Task: estimate the DFT (PBEsol) result for a neutral N monovacancy (V_N) (5-fold site) in Ti₂SnN₃Br (P4/mmm, no. 123) (28-atom cell).
Answer: N(E) within ~0.4 eV of EF 0.447 states/eV per atom

Q: What does DFT (PBE) give for Ga substituting for Au (13-fold site) in Au5Cd8 (I-43m) (1 in 10) (remark: doubtful)?
A: The N(E) within ~0.4 eV of EF is 0.210 states/eV per atom.

Q: What does MS2 give for CoRuAl2 (Fm-3m) (remark: doubtful)?
A: The N(E) within ~0.4 eV of EF is 0.330 states/eV per atom.

Task: estimate the DFT (PBE) result for a neutral W-on-Ru antisite in AlWRu (P3m1) (27-atom cell).
Answer: N(E) within ~0.4 eV of EF 0.639 states/eV per atom

Task: estimate the DFT (PBEsol) result for P replacing C (P_C) (next to 3 Hf and 3 W) in Hf₃WAl₂C₂ (P3m1, no. 156) (1 in 8).
Answer: N(E) within ~0.4 eV of EF 0.342 states/eV per atom

Q: What does DFT (PBEsol) give for Ag₆InSn (P4/mmm, no. 123)?
A: The N(E) within ~0.4 eV of EF is 0.284 states/eV per atom.

Task: estimate the DFT (PBEsol) result for Pd replacing Au (Pd_Au) in δ-AuSn (12.5% Pd) (remark: doubtful).
Answer: N(E) within ~0.4 eV of EF 0.347 states/eV per atom

Task: estimate the AM05 result for P replacing Ge (P_Ge) (site 2 of 2) in SnSi₄C₃Ge₂ (Cm, no. 8) (1 in 6).
Answer: N(E) within ~0.4 eV of EF 0.183 states/eV per atom

Q: What does rVV10 give for Bi replacing W (Bi_W) in NbWSe₃Te (P3m1, no. 156) (1 in 4) (remark: doubtful: the average over energy may be far from the value at the Fermi level itself, and can even change the other way)?
A: The N(E) within ~0.4 eV of EF is 0.562 states/eV per atom.

Task: estimate the DFT (PBEsol) result for SnCSi₄ (Cm, no. 8).
Answer: N(E) within ~0.4 eV of EF 0.186 states/eV per atom

Q: What does DFT (PBEsol) give for Fe₄CoPdNi₂ (Amm2, no. 38)?
A: The N(E) within ~0.4 eV of EF is 1.021 states/eV per atom, the electron spin polarization in an energy window around EF is -45.79 % and the highest spin magnetic moment among all atomic sites is 2.628 μB.

Q: What does DFT-LDA give for a neutral Mo vacancy (site 3 of 3) in Mo3ReS8 (Pmm2) (24-atom cell)?
A: The N(E) within ~0.4 eV of EF is 0.621 states/eV per atom.

Q: What does DFT (PBEsol) give for a neutral Ge-on-Si antisite in Ti3Co3GeSi2 (P31m) (27-atom cell)?
A: The N(E) within ~0.4 eV of EF is 0.741 states/eV per atom, the total spin magnetic moment of the cell is 0.000 μB and the highest spin magnetic moment among all atomic sites is 0.000 μB.

Task: estimate the GFN1-xTB (tight binding) result for a neutral Se monovacancy (V_Se) (site 2 of 4) in NbW₃Se₈ (Pmm2, no. 25) (24-atom cell).
Answer: N(E) within ~0.4 eV of EF 0.200 states/eV per atom

Q: What does rev-vdW-DF2 give for Hf₂P₃I₃ (Pm, no. 6)?
A: The N(E) within ~0.4 eV of EF is 0.224 states/eV per atom.

Task: estimate the DFT (PBE) result for Mg replacing Ti (Mg_Ti) (site 3 of 3) in ordered Ti₃Ga₀.₅Al₀.₅C (P4/mmm, no. 123) (16.7% Mg).
Answer: N(E) within ~0.4 eV of EF 0.676 states/eV per atom

Q: What does DFT (PBE) give for a neutral Ni-on-Ti antisite (site 2 of 2) in Ti2CoNiSi2 (Pmn21) (24-atom cell) (remark: doubtful: the average over energy may be far from the value at the Fermi level itself, and can even change the other way)?
A: The N(E) within ~0.4 eV of EF is 0.797 states/eV per atom.

Q: What does DFT-LDA give for As substituting for Sn (site 2 of 4) in AgAuNi4Sn4 (Pm) (12.5% As)?
A: The N(E) within ~0.4 eV of EF is 0.381 states/eV per atom.

Q: What does vdW-DF-cx give for Sb replacing Nb (Sb_Nb) in NbWO₄ (P6̄m2, no. 187) (1 in 4)?
A: The N(E) within ~0.4 eV of EF is 0.263 states/eV per atom.

Q: What does PBE+D3 give for ordered Al₀.₇₅In₀.₂₅ (R3̄m, no. 166) (under -1.5% of biaxial strain in the (111) plane)?
A: The N(E) within ~0.4 eV of EF is 0.438 states/eV per atom.

Q: What does r2SCAN meta-GGA give for ZrMo₂ (I4₁/amd, no. 141) (under -0.8% of biaxial strain in the (001) plane)?
A: The N(E) within ~0.4 eV of EF is 0.580 states/eV per atom.

Task: estimate the RPBE result for Ga replacing Si (Ga_Si) (site 3 of 3) in Si₅CGe₄ (I4̄m2, no. 119) (10% Ga) (remark: doubtful).
Answer: N(E) within ~0.4 eV of EF 0.152 states/eV per atom

Q: What does r2SCAN meta-GGA give for Mo?
A: The N(E) within ~0.4 eV of EF is 0.597 states/eV per atom.

Q: What does DFT (PBE) give for a neutral Cr vacancy in TiCrN2 (P4/mmm) (32-atom cell)?
A: The N(E) within ~0.4 eV of EF is 0.392 states/eV per atom, the electron spin polarization in an energy window around EF is 12.81 %, the total spin magnetic moment of the cell is 18.12 μB and the highest spin magnetic moment among all atomic sites is 2.111 μB.

Q: What does GFN1-xTB (tight binding) give for N replacing Ge (N_Ge) in Si₄Ge₃C (P4̄3m, no. 215) (1 in 12)?
A: The N(E) within ~0.4 eV of EF is 0.139 states/eV per atom.

Q: What does PBE+D3(BJ) give for a neutral S vacancy (site 4 of 7) in Nb2W2S7Se (P3m1) (36-atom cell) (remark: doubtful: the average over energy may be far from the value at the Fermi level itself, and can even change the other way)?
A: The N(E) within ~0.4 eV of EF is 0.392 states/eV per atom.

Task: estimate the DFT (PBE) result for a neutral Ag monovacancy (V_Ag) in MgAg₂Al (Fm3̄m, no. 225) (32-atom cell).
Answer: N(E) within ~0.4 eV of EF 0.247 states/eV per atom

Q: What does PBE+D3(BJ) give for Sr₃Fe₂O₅Br₂ (I4/mmm, no. 139) (remark: not the ground state)?
A: The N(E) within ~0.4 eV of EF is 0.340 states/eV per atom, the electron spin polarization in an energy window around EF is -24.17 % and the highest spin magnetic moment among all atomic sites is 2.946 μB.
In experiments on it, the ordered moment is 4.07 μB (for Fe, at 2 K, by neutron diffraction, on a powder).

Q: What does DFT-LDA give for Sb replacing Ti (Sb_Ti) in a sheet of TiTe₂ (8.33% Sb)?
A: The N(E) within ~0.4 eV of EF is 0.486 states/eV per atom.

Task: estimate the r2SCAN+rVV10 result for NbSnS₂Se₂ (P2/m, no. 10).
Answer: N(E) within ~0.4 eV of EF 0.347 states/eV per atom

Q: What does DFT (PBE) give for Ga replacing Si (Ga_Si) (site 3 of 4) in ordered Hf₀.₅Ti₀.₅Si₂ (Amm2, no. 38) (25% Ga)?
A: The N(E) within ~0.4 eV of EF is 0.303 states/eV per atom.

Task: estimate the DFT (PBE) result for In replacing Fe (In_Fe) in Co₃NiFe₈ (Pm3̄m, no. 221) (1 in 16).
Answer: N(E) within ~0.4 eV of EF 0.792 states/eV per atom, electron spin polarization in an energy window around EF -52.61 %, total spin magnetic moment of the cell 51.64 μB and highest spin magnetic moment among all atomic sites 2.797 μB